With r2SCAN, we obtain for Al2ZrB28 in P1, No. 1 a formation energy of -0.13 eV per atom.
Calculations on Al7Zn2Ca3 in R-3m, No. 166 with r2SCAN yield a unscreened plasma energy of free electrons of 4.81 eV, a least unscreened plasma energy over polarisations of 4.11 eV, a lowest plasmon of 13.31 eV, a plasmonic quality −ε1/ε2 at 633 nm of 0.35, a sunlight absorbed by an opaque piece of 32 % and a daylight through a 10 nm film of 17 %.
With r2SCAN+U, we obtain for Mn4Rb3F12 in Im-3m, No. 229 a colour CIELAB (L*) of 8, a colour CIELAB (a*) of -3, a colour CIELAB (b*) of -12 and a colour CIELAB (C*) of 13.
Calculations on AuPdLa in P-62m, No. 189 with r2SCAN yield an electrons per atom (filled shells, Au 5d) of 9.6 and a band centre from the Fermi level (filled shells, Au 5d) of -4.67 eV.
Calculations on CuBF4 in P2_1/c, No. 14 with r2SCAN shifted to the HSE06 gap yield a refractive index at long wavelengths of 1.50, an electronic permittivity of 2.25, a refractive index at 589 nm of 1.53, a birefringence at long wavelengths of 0.136, a birefringence at 589 nm of 0.180 and a Abbe number of 21.
Calculations on C16H14N2NiO5 in P-1, No. 2 with r2SCAN+rVV10 yield a mean Bader charge (N) of -1.32 e, a mean Bader charge (H) of 0.16 e, a mean Bader charge (Ni) of 1.31 e, a mean Bader charge (C) of 0.34 e and a mean Bader charge (O) of -1.26 e.
With r2SCAN, we obtain for Rh6BaSiSb3 in P-6m2, No. 187 a resistivity times mean free path along worst axis of 23.0 ×10⁻¹⁶ Ω m².
With r2SCAN, we obtain for AgCuB2F8 in P-3m1, No. 164 a mean Bader basin volume (Ag) of 18.4 Å³, a mean Bader basin volume (Cu) of 14.0 Å³, a mean Bader basin volume (B) of 1.0 Å³ and a mean Bader basin volume (F) of 14.3 Å³.
With HSE06, we obtain for ZnSrBaS3 in Pnma, No. 62 a computed least direct gap of 3.12 eV and a computed band gap with spin-orbit coupling of 3.10 eV.
Calculations on SiO2 in I-4, No. 82 with r2SCAN yield a mean Bader charge (Si) of 3.37 e and a mean Bader charge (O) of -1.68 e.
With r2SCAN, we obtain for Lu2Co12P7 in P-6 a mean Bader basin volume (Lu) of 12.4 Å³, a mean Bader basin volume (Co) of 10.2 Å³ and a mean Bader basin volume (P) of 13.6 Å³.
With HSE06, we obtain for Li2TeI6 in R-3, No. 148 a computed band gap of 2.57 eV.
As measured, TiPbO3 (P4mm) has a Debye temperature of 337 K (polycrystal, calorimetric, specific heat). Calculations on cubic TiPbO3 in Pm-3m, No. 221 with r2SCAN yield a bulk over shear modulus of 1.87, a longitudinal sound speed of 6.33 km/s, a transverse sound speed of 3.54 km/s, a mean sound speed of 3.94 km/s, a Debye temperature of 509 K and a minimum lattice thermal conductivity of 1.4 W/(m K).
With r2SCAN, we obtain for Pt6FeV in P4/mmm, No. 123 a field gradient Vzz (V) of -2.19 ×10²¹ V/m², a field gradient's asymmetry (V) of 0.00, a quadrupole coupling size (V) of 2.75 MHz, a highest NQR line (V) of 0.590 MHz, a field gradient Vzz (Fe) of 2.58 ×10²¹ V/m² and a field gradient's asymmetry (Fe) of 0.00.
Calculations on FeMnO3 in Ibca, No. 73 with r2SCAN+U shifted to the HSE06 gap yield a refractive index at 589 nm (along a) of 2.44, a refractive index at 589 nm (along b) of 2.45 and a refractive index at 589 nm (along c) of 2.41.
Calculations on In4Pd2YSr in Amm2, No. 38 with r2SCAN yield a field gradient Vzz (Sr) of 4.01 ×10²¹ V/m², a field gradient's asymmetry (Sr) of 0.55, a quadrupole coupling size (Sr) of 29.6 MHz, a highest NQR line (Sr) of 4.81 MHz, a field gradient Vzz (Y) of 6.97 ×10²¹ V/m² and a field gradient's asymmetry (Y) of 0.76.
When MnTe (NiAs type, P63/mmc) is measured, the formation enthalpy is -111.3 kJ/mol. Calculations on NaCl-type MnTe with r2SCAN+rVV10 yield a formation energy of -0.51 eV per atom.
Calculations on Sr2CoSe3O9 in P-1, No. 2 with r2SCAN+U shifted to the HSE06 gap yield an onset of direct absorption at 1 per μm of 4.63 eV, a computed onset above band gap of 0.05 eV, an onset of direct absorption at 10 per μm of 5.74 eV, a direct absorption at 589 nm of 0.00 per μm and an efficiency of an ideal solar cell 0.5 μm thick by direct absorption of 0.0 %.
With r2SCAN, we obtain for Y2RhCu in P4/mmm a permittivity at 633 nm (ε1) of -5.0 and a permittivity at 633 nm (ε2) of 10.
With r2SCAN, we obtain for LaAg2GaAl in P4/nmm a unscreened plasma energy of free electrons of 4.78 eV, a least unscreened plasma energy over polarisations of 3.76 eV, a lowest plasmon of 11.76 eV, a plasmonic quality −ε1/ε2 at 633 nm of 0.62, a sunlight absorbed by an opaque piece of 36 % and a daylight through a 10 nm film of 34 %.
With r2SCAN, we obtain for AgB4O6F in C2 an electron mass (along b) of 0.67 m_e, an electron mass (at 15° from the normal to the ab plane) of 0.68 m_e and an electron mass (at 15° from a) of 0.77 m_e.
With r2SCAN, we obtain for AuRb3Si4 in Pmmn, No. 59 a mean electron effective mass of 0.58 electron masses.
Calculations on SnHfEuRaO6 in F-43m, No. 216 with r2SCAN yield an energy above hull of 63 meV/atom, a cohesive energy of 6.01 eV/atom, a density of 9.00 g/cm³ and a formation energy with spin-orbit coupling of -2.969 eV/atom.
Calculations on AlZnSr2 in R3m, No. 160 with r2SCAN+rVV10 yield a width of hyperbolic range of 0.00 eV and a mean interband ε2 from 800 to 2500 nm of 27.